First-principles data

HSE06 gives Zn3BeTe4 (I-42m) a volume of 27.2 A^3/atom.

PBEsol predicts that Zr$_2$Cd (I4/mmm, No. 139) has a net spin moment of 0.00 Bohr magnetons per atom.

r²SCAN gives MgAg$_6$Sn (P$\bar{6}$m2, No. 187) an average interband ε$_2$ from 800 to 2500 nm of 42.2, a mean absorption cross section per unit volume of a small sphere in water at wavelengths from 700 to 1350 nm of 2.3 μm² per μm³ and a mean absorption cross section per unit volume of a small sphere in water at wavelengths from 400 to 700 nm of 20.9 μm² per μm³.

AMSET (r²SCAN's bands fitted to HSE06's, with spin-orbit coupling) predicts that HgZn$_4$Te$_5$ (I$\bar{4}$, No. 82) (temperature: 300, bands: hse06, carriers: electrons, doping: 19) has an AMSET electron drift mobility at T = 300 K of 594 cm²/(V s), an electron mobility μ$_e$ at 300 K along the second-highest-mobility axis (AMSET) of 590 cm²/(V s), a relative contribution of polar optical phonons to electron scattering in the pure crystal at 300 K of 97 %, a polar optical phonon scattering rate of electrons in the pure crystal at 300 K of 26.3 per ps, an electron mobility at n = 10¹⁹ cm⁻³ and 300 K (AMSET) of 629 cm²/(V s) and an electrical conductivity at an electron concentration of 10¹⁹ cm⁻³ and 300 K (AMSET) of 1007 S/cm.

HSE06 predicts that Cs$_2$O (Fm$\bar{3}$m, No. 225) has a computed smallest valence-to-conduction band separation at the same k-point of 2.96 eV. As measured, Cs2O (R-3m) has a smallest direct gap of 2.2 eV (powder, 4.2 K, optical absorption).

r²SCAN gives LuThP$_2$ (P4/mmm, No. 123) an intrinsic resistivity at 300 K of 14.0 uOhm cm.

r²SCAN predicts that SrCu$_2$O$_3$ (Pmmm, No. 47) has a smallest principal value of ħω_p of 0.36 eV, a solar absorptance of a flat surface of 53 %, a −ε′/ε″ (633 nm) of 0.24, a power reflection coefficient at 633 nm of 38 % and a T$_{vis}$ (daylight, 10 nm thick film) of 86 %.

r²SCAN with spin-orbit coupling gives Pb2ZnTe3 (R3m) a r²SCAN single-axis weight of the spin polarisation at the bottom of the conduction band of 93 %, a conduction-band-edge spin splitting calculated with r²SCAN of 88 meV, a fraction of the valence-band-edge spin texture along a single axis (r2SCAN) of 50 %, a r2SCAN spin splitting at the valence band maximum of 264 meV and a r²SCAN linear spin-splitting constant α$_{CBM}$ of 1.58 eV Å.

phonons alone in r²SCAN, at 300 K predicts that LaPd$_2$In (P6$_3$/mmc, No. 194) has a r2SCAN electron mean free path at 300 K of 7.3 nm.

r²SCAN gives Sc2B2O5F2 (Cmmm) a formation energy of -3.33 eV/atom.

r²SCAN+rVV10 predicts that Li2HgO2 (I4/mmm) has a volume of 11.3 A^3/atom.

HSE06 predicts that Ra2CdWO6 (Fm-3m) has a net spin moment of 0.00 Bohr magnetons per atom.

mBJ gives CsPb$_2$S$_2$F (Cm, No. 8) a computed TB-mBJ direct–fundamental bandgap difference ΔE$_g$ of 0.00 eV.

r²SCAN gives FePdH (R3m, No. 160) a ρ$_{calc}$ of 9.18 g/cm3, an atomisation energy per atom of 3.67 eV/atom and a Fermi-level density of states of 0.53 per eV per atom.

r²SCAN gives LiSrSb (Pnma, No. 62) a computed band gap of 1.05 eV.

r²SCAN+rVV10 predicts that K2PdH3 (Immm) has a majority-minus-minority spin polarisation of the current of 0.0 %, an rms group velocity of electrons at the Fermi energy of 7.33 10⁵ m/s, a minimum plasma frequency over all directions of 1.02 eV, a bulk resistivity times mean free path, ρ$_{0λ}$ of 34.0 10⁻¹⁶ Ω m², a (ρλ)_min (best transport axis) of 15.0 10⁻¹⁶ Ω m² and a ρλ along the worst axis of 223.4 10⁻¹⁶ Ω m².

r²SCAN+rVV10 predicts that Cs$_2$PtSn$_2$ (Cmmm, No. 65) has a smallest principal value of ħω_p of 0.76 eV, a solar absorptance of a flat surface of 66 %, a −ε′/ε″ (633 nm) of 0.00, a power reflection coefficient at 633 nm of 19 %, a T$_{vis}$ (daylight, 10 nm thick film) of 71 % and a polarization contrast in reflectance at 633 nm of 11 points.

r²SCAN+rVV10 gives BaMgIn$_3$ (I$\bar{4}$m2, No. 119) a volume of 29.0 A^3/atom.

r²SCAN gives Y$_4$Ge$_3$ (I$\bar{4}$3d, No. 220) a ρ$_{calc}$ of 5.50 g/cm3, an energy relative to the most stable decomposition products of -33 meV per atom, an atomisation energy per atom of 5.03 eV/atom and a Fermi-level density of states of 0.05 per eV per atom.

r²SCAN gives BaB$_2$O$_4$ (Pbcn, No. 60) a formation energy of -2.88 eV/atom.

r²SCAN gives LaNi$_5$H$_3$ (P6mm, No. 183) (remark: the magnetic order is undecided) a net spin moment of 0.00 Bohr magnetons per atom.

PBEsol gives ZnAl$_2$S$_4$ (I$\bar{4}$2m, No. 121) an isochoric thermal pressure coefficient γ$_V$ at 300 K calculated with PBEsol of 0.99 MPa/K.

r²SCAN+rVV10 predicts that Cs$_2$MnSnCl$_6$ (P4/mbm, No. 127) has a ρ$_{calc}$ of 3.67 g/cm3, an energy relative to the most stable decomposition products of 28 meV per atom and an atomisation energy per atom of 3.48 eV/atom.

PBEsol gives BaSr$_2$Cu$_6$Al$_3$ (P$\bar{3}$m1, No. 164) (wavelength: 555, thickness: 10) a smallest principal value of ħω_p of 2.55 eV, a middle principal plasma frequency normalised by the highest of 1, a power reflection coefficient at 555 nm of 65 %, a −ε′/ε″ (555 nm) of 1.21, a lightness L* of 84 and a CIELAB a* of -6.

PBEsol gives Ti$_4$AlSiC$_2$ (P$\bar{6}$m2, No. 187) (wavelength: 532, thickness: 10) a chroma of 0.00, a solar absorptance of a flat surface of 47 %, a T$_{vis}$ (daylight, 10 nm thick film) of 27 %, a photon-energy span of the hyperbolic band of 0.00 eV and a polarization contrast in reflectance at 532 nm of 2 points.

r²SCAN, of the electrons alone predicts that CaI3(SCN) (P-1) has a linear birefringence of 1.230 and a n of 2.288.

HSE06 gives RbScF$_4$ (P4/mmm, No. 123) a computed band gap of 8.31 eV.

r²SCAN gives Zr3Si (Pnma) a net spin moment of 0.00 Bohr magnetons per atom.

r²SCAN predicts that LaH3 (P63cm) has a ρ$_{calc}$ of 4.82 g/cm3 and an energy relative to the most stable decomposition products of -35 meV per atom. Experimentally, LaH3 (phase not stated) has a density of 5.26 g/cm³ (described as amorphous).

HSE06 predicts that CaCuBO$_3$ (P2$_1$/m, No. 11) has a computed band gap of 2.91 eV.

the Bethe-Salpeter equation (on r²SCAN's bands) predicts that Cs$_2$Ca(SeO$_3$)$_2$ (R$\bar{3}$m, No. 166) has a total oscillator strength of the first bright excitonic transition of 1.16 per nm³, a ΔE$_{ST}$ of 942.2 meV, an oscillator strength of the first bright exciton along its strongest polarization direction of 1.7 per nm³, a Bethe-Salpeter binding energy E$_b$ of the first singlet exciton of 1.731 eV, an E(first bright exciton) − E(S$_1$) of 17 meV and an offset above S$_1$ of the lowest singlet exciton that is not optically dark of 17 meV.

r²SCAN gives Yb$_2$InGe$_2$ (P4/mbm, No. 127) a bulk modulus K of 62 GPa.